Simulation summary

At the HSE06 level, MgGeO3 in #155 ((0001) biaxial strain, ε_∥ = +2.4%, ε_⊥ = 0) shows a calculated band-gap energy of 4.31 eV. Experimentally, unstrained MgGeO3 (Pbca) has an optical gap of 5.68 eV (polycrystal, 295 K, diffuse reflectance).
According to PBEsol, K5CuSb2 in R-3m (+2.4% biaxial strain in the (0001) plane, other dimensions held) (remark: without LO-TO splitting) has a highest Γ-point phonon frequency of 243 cm⁻¹.
According to HSEsol, Pb2TiSnO6 in #225 (remark: doubtful: the step to a band edge, which was taken from another method's bands, may not hold here) has a calculated min. direct gap of 4.122 eV.
At the LDA level, Co2Si in #194 (with the lattice vectors of Pd2Si) shows a magnetization M of 0.53 Bohr magnetons per atom.
According to PBE, Zr6AlSb in #12 ((001)-plane biaxial strain: +2%) has a mean density of states in a window of roughly ±0.2 eV centred on E_F of 1.067 states/eV per atom.
At the PET-OMAD-S (machine-learned potential) level, ordered Hf0.2Ti0.8N in #166 ((0001)-plane biaxial strain: -2%) shows an average volume per atom of 9.5 Å^3/atom.
At the PBEsol level, LiRuZn2 in #225 shows a mean density of states in a window of roughly ±0.2 eV centred on E_F of 0.447 states/eV per atom, a mean Fermi velocity ⟨v_F⟩ of 5.239 10⁵ m/s, a G_VRH of 42.82 GPa, a Hill-averaged Young's modulus of 115.2 GPa, an elastic tensor component C11 of 144.3 GPa and an elastic tensor component C12 of 114.1 GPa.
According to WC, ordered Ti0.5Zr0.5N in #187 (with the lattice vectors of HfZrN2) has a mean density of states in a window of roughly ±0.2 eV centred on E_F of 0.315 states/eV per atom and a mean Fermi velocity ⟨v_F⟩ of 3.819 10⁵ m/s.
According to PBE, TiWPtAl in #99 has a mean density of states in a window of roughly ±0.2 eV centred on E_F of 0.797 states/eV per atom and a mean Fermi velocity ⟨v_F⟩ of 3.388 10⁵ m/s.
At the PBEsol level, ordered CaZr0.5Ti0.5O3 in #123 (remark: doubtful) shows an electron effective mass of 0.65 m₀.
At the WC level, Y3Sc4GaN8 in #47 (remark: doubtful: the gap is so narrow that the bands may be crossed or inverted) shows a calculated min. direct gap of 0.059 eV.
According to PW91, CaF2 in #225 ((001)-plane biaxial strain: -1%) has a calculated band-gap energy of 7.22 eV. When unstrained CaF2 (fluorite, Fm-3m) is measured, the band gap is 12.0 eV.
According to PBE, BaSrZr2O6 in Pmm2 has a θ_D^el of 507.8 K.
At the PBEsol level, perovskite KZnF3 in #221 (ε_[001] = -1.5%, uniaxial) shows an average volume per atom of 13.2 Å^3/atom. Experiment gives unstrained KZnF3 (Pm-3m) a volume of 13.29 Å³/atom (diffraction).
According to SevenNet-l3i5 (machine-learned potential), WMoC in #119 (+1.6% [110] uniaxial strain, lateral dimensions fixed) has a strain energy per atom of 3.979 meV per atom and a uniaxial stress (tension positive) of 6.180 GPa.
According to PBE+U, Ca3GdAl8 in #160 has a formation energy per atom of -0.37 eV atom⁻¹.